Computed values

## monoclinic Bi₄CdZnSr₄ (Cm)
PBEsol results
formation energy per atom: -0.72 eV/atom

## cubic PbNi₂O₄ (Fd3̄m)
v2-sregTM results
net magnetization: 0.56 μB per atom

## monoclinic Sn₄AsI₅ (C2/m)
rev-vdW-DF2 results
hole effective mass (harmonic mean over directions): 0.117 m_e

## Zr2SnN (P63/mmc)
HSE06 results
cell volume per atom: 17.1 Å3/atom

## orthorhombic Zn₄SSeTe₂ (Amm2)
PET-OMat-S (machine-learned potential) results
wavenumber of the lowest-lying optical phonon at the Brillouin zone centre (negative if imaginary): 42.04 cm⁻¹

## tetragonal AlSrSi (I4₁md), on the lattice of SrGaSi
r²SCAN results
mean distance to the closest neighbouring atom: 2.719 Å
avg. NN distance at the Al site (3 neighbors): 2.490 Å

## monoclinic BiAcRb₂S₄ (P2/m)
PBEsol results
bulk modulus K: 39 GPa

## Sn2TiO4 (P-3m1)
CAM-B3LYP results
wavenumber of the lowest-lying optical phonon at the Brillouin zone centre (negative if imaginary): -222.7 cm⁻¹

## ZrTi5O6 (P-62m)
r²SCAN results
cell volume per atom: 10.6 Å3/atom

## Na2HOBr (P21/m)
LDA results
computed band gap: 3.51 eV

## tetragonal Ni₂BaSbAs (I4mm)
PBEsol results
formation energy per atom: -0.60 eV/atom

## rhombohedral Zn₄CdSe₂Te₃ (R3m)
PBEsol+U results
CBM effective mass: 0.09 m_e

## monoclinic AlScTe₃ (P2₁/m)
r²SCAN results
computed direct band gap: 1.458 eV

## monoclinic Cd₅ZnSe₆ (C2)
LDA results
N(E) within ~0.4 eV of EF: 0.070 states/eV per atom

## trigonal Zn₂Cd₄Se₅Te (P3m1), at 0.5 GPa
HSE06 results
computed band gap: 0.78 eV

## orthorhombic Mo₂Zr₂CN₃ (Cmmm)
PET-OMat-S (machine-learned potential) results
formation energy per atom: -0.83 eV/atom

## rhombohedral W₅Nb₂ (R3̄m)
HSE12s results
remark: doubtful: differences from other cells or methods may come from unequal k-meshes, smearings or other settings; without LO-TO splitting
highest optical phonon frequency at Γ: 254 cm⁻¹

## rhombohedral SnPbSSe (R3m)
N12 results
computed direct band gap: 0.243 eV

## In6PSb5 (C222)
r²SCAN results
max. Γ phonon freq. (computed cell): 285.2 cm⁻¹

## orthorhombic Sn₂TiMg₅ (C222)
PBEsol+DMFT results
largest local d moment surviving at long times in the paramagnet: 0.950 μB
largest unscreened (instantaneous) d-shell local moment: 1.980 μB
mass enhancement m*/m: 1.560

## monoclinic In₄NAs₃ (Cm)
r²SCAN+D4 results
cell volume per atom: 24.5 Å3/atom

## InAl2BSb4 (P3m1)
MS2 results
computed band gap: 0.00 eV

## trigonal ZrHfWO₆ (P312)
r²SCAN results
bulk modulus K: 227 GPa

## A15 IrTi₃, +1.2% biaxial strain in the (001) plane
SevenNet-l3i5 (machine-learned potential) results
cell volume per atom: 15.9 Å3/atom
experiment: unstrained IrTi3 (Pm-3n): volume = 15.64 Å³/atom (diffraction)

## NaClF2 (P63/mmc)
TM results
computed band gap: 2.33 eV

## Mg2CdZnTe4 (P-4m2), +3% biaxial strain in the (110) plane
N12-SX results
computed direct band gap: 2.236 eV

## orthorhombic Li₃ClI₂ (Imm2)
r²SCAN+D3(BJ) results
remark: doubtful: it includes the strain energy of another functional's geometry
formation energy per atom: -1.73 eV/atom

## Ca2Hf3O8 (C2/m)
vdW-DF-cx results
remark: doubtful: it includes the strain energy of another functional's geometry
formation energy per atom: -3.57 eV/atom

## tetragonal SnIn₂AgSr (I4mm)
PBEsol results
ab-plane ρ × λ: 20.00 10⁻¹⁶ Ω m²
ρλ along the c-axis: 94.36 10⁻¹⁶ Ω m²
νH: 0.320
longitudinal wave velocity of the polycrystalline aggregate: 3.392 km/s
vt (polycrystal): 1.746 km/s
θD from elastic constants: 195.8 K

## Zr3WIn2C2 (P3m1)
PBEsol results
remark: without LO-TO splitting
highest optical phonon frequency at Γ: 621 cm⁻¹

## orthorhombic GaInS₃ (Cmc2₁), +0.75% biaxial strain in the (010) plane
rVV10 results
cell volume per atom: 23.3 Å3/atom

## rhombohedral IGZO (InGaZnO₄) (R3m), -4.5% uniaxial strain along [11-20]
PBEsol results
remark: doubtful
total (electronic + ionic) dielectric constant: 11.5